DFT results

r2SCAN predicts that CdMnSe2 [Pm] ((100)-plane biaxial strain: +1%) has a volume per atom of 27 A^3/atom.

LDA predicts that NbWCN [Pmm2] has a volume per atom of 10 A^3/atom.

rev-vdW-DF2 gives PdAsSe [Immm] a volume per atom of 19 A^3/atom. Measurements on PdAsSe (P213) find a volume of 18.87 Å³/atom (diffraction).

PET-OMat-S (machine-learned potential) predicts that NbWMo [Fmm2] ((001)-plane biaxial strain: +1.2%) has a volume per atom of 17 A^3/atom.